Computed values

Yb2Ni12P7 (P-6) by HSE06+D3 → volume per atom 11.5 Å3/atom [experiment: volume = 12.36 Å³/atom (diffraction)]
α-potassium hydrogen difluoride (I4/mcm, No. 140) by DFT-PBEsol → volume per atom 13.4 Å3/atom [experiment: volume = 13.68 Å³/atom (diffraction)]
V<sub>2</sub>Ba<sub>2</sub>Te<sub>2</sub>O<sub>11</sub> (P2<sub>1</sub>/m, No. 11) by HSE06+D3 → volume per atom 15.7 Å3/atom [experiment: volume = 16.18 Å³/atom (293 K, diffraction)]
rock-salt europium selenide by LAK → volume per atom 30.0 Å3/atom [experiment: volume = 29.66 Å³/atom (diffraction)]
η-Ni<sub>3</sub>Ti by DFT (LDA) → volume per atom 10.9 Å3/atom [experiment: volume = 11.67 Å³/atom (diffraction)]
MnP-type platinum monogermanide (Pnma, No. 62) by vdW-DF3-opt2 → volume per atom 16.6 Å3/atom [experiment: volume = 16.08 Å³/atom (diffraction)]
chalcopyrite cadmium silicon arsenide (I-42d, No. 122) by DFT-PBEsol → volume per atom 23.6 Å3/atom
columbite-type magnesium niobate by DFT-HSE06 → volume per atom 11.3 Å3/atom [experiment: volume = 11.31 Å³/atom (diffraction)]